PBEsol gives the (110) surface of rock-salt CsF (space group Fm-3m) (4.3 Å film) an ionization potential (IP) of 5.34 eV. PBE gives Ba4Zn2BiSb3 (space group Cm, #8) a calculated electronic band gap of 0.25 eV. PBE gives Y2GeSiO7 (space group Cm, #8) a formation energy per atom of -2.93 eV atom⁻¹. PBE gives a neutral selenium vacancy defect (Vac_Se) in FeGa2Se4 (space group P-42m, #111) (pure-element reservoirs, 28-atom supercell) a formation energy of 2.64 eV. r²SCAN gives Nb substituting for Zr in AuBe5-type ZrNi5 (space group F-43m) (1 in 4) (remark: doubtful: it includes the strain energy of another functional's geometry) a substitution energy E_sub of 0.79 eV. PET-OMAD-S (machine-learned potential) predicts that rocksalt AgCl has a bulk modulus K of 53 GPa. Experiment gives it a bulk modulus of 43.9 GPa. PBE predicts that LaYTa2O8 (space group C2, #5) has an electron effective mass of 1.28 m_e. PBE predicts that a neutral tantalum antisite on the zinc site (Ta_Zn) (site 1 of 2) in Zn3Ta2O8 (space group C2/c, #15) (26 atoms per supercell) (remark: doubtful: the moment doesn't fit the electron count, so bands are partly filled on this k-mesh) has a total magnetic moment per cell of 0.610 Bohr magnetons and a maximum spin magnetic moment on a single atom of 0.238 Bohr magnetons. PBEsol gives a neutral scandium vacancy defect (Vac_Sc) in ScZrGa2Ge2 (space group Amm2, #38) (36 atoms per supercell) a near-Fermi-level density of states (DOS, window half-width ≈ 0.4 eV) of 0.434 states/eV per atom. PBE predicts that a neutral Cu vacancy in Al2Cu (space group P-3m1) (27-atom cell) has a near-Fermi-level density of states (DOS, window half-width ≈ 0.4 eV) of 0.294 states/eV per atom. LDA gives a neutral interstitial lithium atom (Li_i) in CuGaAl4O8 (space group F-43m, #216) (28 atoms per supercell) a largest displacement magnitude among host-lattice atoms of 1.099 angstrom. r²SCAN predicts that a neutral sulfur vacancy defect (Vac_S) in a sheet of TaS2 (36 atoms per supercell) has a near-Fermi-level density of states (DOS, window half-width ≈ 0.4 eV) of 0.289 states/eV per atom. PBEsol+D3(BJ) predicts that tellurium on the bromine site (Te_Br) (5-fold site) in mixed-valence perovskite CsAuBr3 (1 out of 18) has a total magnetic moment per cell of 1.001 Bohr magnetons and a maximum spin magnetic moment on a single atom of 0.386 Bohr magnetons. PBE gives the (100) surface of GaAl2PAs2 (space group I-4m2, #119) (8.0-Å-thick slab) an EA of 4.16 eV. r²SCAN gives In2Al3As4Sb (space group Cm, #8) a harmonic mean of the directional hole effective masses of 0.186 m_e. r2SCAN+rVV10 predicts that the (110) surface of B2 CoGa (space group Pm-3m) (8.2 Å film) (remark: doubtful: it includes the strain energy of another functional's geometry) has an E_surf of 2.04 J/m². PET-OMat-S (machine-learned potential) predicts that YIn3N4 (space group Pm-3m) has a cell volume per atom of 13.6 Å³ per atom. PBEsol+D3(BJ) gives the (11-20) surface of CuPt-type InAlP2 (6.1-Å-thick slab) a calculated min. direct gap of 0.579 eV. Experimentally, Al0.5In0.5P (alloy, F-43m) has a smallest direct gap of 2.69 eV (film, 5 K). PBEsol predicts that the (11-20) surface of MnHgTe2 (space group R3m, #160) (4.5-Å-thick slab) (remark: not the ground state) has an ionization potential (IP) of 4.50 eV. PBE gives tantalum on the tin site (Ta_Sn) in SnOS (space group P2_13, #198) (1 out of 8) (remark: doubtful: it includes the strain energy of another functional's geometry) a substitution energy E_sub of -3.71 eV. PBE predicts that arsenic on the germanium site (As_Ge) (next to 4 Si) in SnSi2Ge3 (space group P3m1, #156) (1 out of 12) has a substitution energy E_sub of 0.43 eV. LDA predicts that the (001) surface of B1 YN (9.7-Å-thick slab) (remark: doubtful: the gap is so narrow that the bands may be crossed or inverted) has a calculated electronic band gap of 0.14 eV. Measurements on bulk YN (Fm-3m) find a band gap of 1.5 eV. PBE gives bismuth on the hafnium site (Bi_Hf) (4-fold site) in Hf3N4 (space group I4_1/amd, #141) (1 out of 12) (remark: doubtful: it includes the strain energy of another functional's geometry) a substitution energy E_sub of 6.01 eV. LDA predicts that the (010) surface of Nb2AsP (space group Imm2, #44) (8.4-Å-thick slab) has a work function φ of 4.81 eV.